Computed values

| crystal | space group | case | functional | result | experimental value |
|---|---|---|---|---|---|
| monoclinic FeHf3Si3 | C2/m, no. 12 | (20-1) facet | the study of adsorption in BEEF-vdW (on RPBE's structures) | BEEF-vdW ensemble standard deviation of the CO adsorption energy 0.23 eV | - |
| Li3SbS4 | Pmn21 | - | hybrid DFT (HSE06) | computed electronic band gap 3.3 eV | - |
| CdAs2 | I4122 | - | r²SCANh | computed smallest direct band-gap energy Eg,dir 1.60 eV; computed Eg (with SOC) 1.07 eV; calculated density 5.75 g/cm3; energy above the convex hull of competing phases -32 meV atom⁻¹ | band gap = 1.0 eV (approximate value, crystalline), density = 5.88 g/cm³ (tetragonal) |
| monoclinic BaP2 | P2_1/c, no. 14 | (010) facet | DFT (r2SCAN) | γ_surf 0.5 J/m² | - |
| CsCl-type InNi | - | (110) facet | DFT (r2SCAN) | ΔE_H2O* (r2SCAN) -0.24 eV; ΔE_NH3* (r2SCAN) -0.47 eV; H2O adsorption energy minus NH3 adsorption energy with the r2SCAN meta-GGA functional 0.23 eV | - |
| trigonal Zr6CN | P-31c, no. 163 | - | DFT (r2SCAN) | V/N 19 A^3/atom | - |
| tetragonal Lu5Si4 | P4_12_12, no. 92 | - | DFT (r2SCAN) | V/N 21 A^3/atom | - |
| rhombohedral InZnAsSe | R3m, no. 160 | substitutional Ge impurity at the As site | r²SCAN+rVV10, against HSE06's band edges | depth of the deepest CTL from the closest band edge 0.23 eV; defect acceptor level above the valence band edge 0.23 eV; defect capture barrier Eb (classical) 0.70 eV; E_peak of the acceptor emission 0.64 eV | - |
| orthorhombic MgGeO3 | Pbca, no. 61 | - | DFT (r2SCAN) | V/N 11 A^3/atom | MgGeO3 (C2/c): volume = 10.88 Å³/atom (293 K, diffraction) |
| trigonal CdCaSeS | P3m1, no. 156 | (10-13) facet | r²SCAN+rVV10 | γ_surf 0.6 J/m² | - |
| monoclinic InB3O6 | C2, no. 5 | - | DFT (r2SCAN) | calculated density 3.36 g/cm3; energy above the convex hull of competing phases 47 meV atom⁻¹; cohesive energy of the solid 6.14 eV/atom | - |
| spinel Ga2ZnO4 | - | - | evGW0 | computed electronic band gap 5.3 eV | - |
| tetragonal AlPt5Mn2 | P4/mmm, no. 123 | - | DFT (r2SCAN) | V/N 15 A^3/atom | - |
| Cu2BeSnTe4 | I-4 | - | r²SCAN+rVV10 | calculated density 5.94 g/cm3; energy above the convex hull of competing phases 16 meV atom⁻¹; cohesive energy of the solid 3.41 eV/atom | - |
| cubic Ga5Sc3O12 | Ia-3d, no. 230 | - | hybrid DFT (HSE06) | computed smallest direct band-gap energy Eg,dir 5.45 eV; computed Eg (with SOC) 5.44 eV | - |
| monoclinic Cs2SiSe4 | C2/m, no. 12 | - | hybrid DFT (HSE06) | computed smallest direct band-gap energy Eg,dir 2.90 eV; computed Eg (with SOC) 2.85 eV | - |